Simulation summary

Formula  Symmetry  Case  Theory  Remark  Top optical phonon [cm-1]  observed
tetragonal scandium niobate  P4̄m2, tetragonal  -  GGA-PBEsol  without LO-TO splitting  658  -
tetragonal CsPbBr₂Cl  P4/mmm, tetragonal  +2% biaxial strain in the (110) plane  PET-MAD-S 1.6 (machine-learned potential)  without LO-TO splitting  96  -
L10-ordered MnGa  -  -  r²SCAN  without LO-TO splitting  251  -
tetragonal ordered AlP₀.₂₅As₀.₇₅  P4̄m2, tetragonal  -  PET-MAD-S 1.6 (machine-learned potential)  without LO-TO splitting  437  -
GaB2As3  Imm2  +1% biaxial strain in the (001) plane  GGA-PBE  without LO-TO splitting  616  -
tin monoselenide  -  2D sheet  LDA  without LO-TO splitting  200  -
hexagonal Ir₆AgNi  P6̄m2, hexagonal  -  MACE-MPA-0 (machine-learned potential)  without LO-TO splitting  205  -
Ti5NbC3N3  P3m1  -  MACE-MPA-0 (machine-learned potential)  without LO-TO splitting  653  -
SnGeSi4  Imm2  -  PET-MAD-S 1.6 (machine-learned potential)  without LO-TO splitting  467  -
tin diselenide  -  2D sheet  GGA-PBE  without LO-TO splitting  250  -
rock-salt SrSe  Fm-3m  -  r²SCAN  without LO-TO splitting  136  zone-centre TO phonon 141 cm⁻¹
hexagonal NbSiC₂  P6₃mc, hexagonal  -  PET-MAD-S 1.6 (machine-learned potential)  without LO-TO splitting  773  -
AlBNP  P-6m2  -2.4% biaxial strain in the (0001) plane, other dimensions held  PBE+D3(BJ)  without LO-TO splitting  1115  -
trigonal WNb₂  P3̄m1, trigonal  -  PET-OMat-S (machine-learned potential)  without LO-TO splitting  206  -
wurtzite gallium arsenide  P6₃mc, hexagonal  +1.5% biaxial strain in the (0001) plane, other dimensions held  GGA-PBEsol  without LO-TO splitting  259  GaAs (P63mc): highest zone-centre phonon 267 cm⁻¹ (nanostructure, Raman scattering at room temperature)
hexagonal ordered NbSe₀.₅S₀.₅  P6̄m2, hexagonal  -  GGA-PBE  without LO-TO splitting  328  -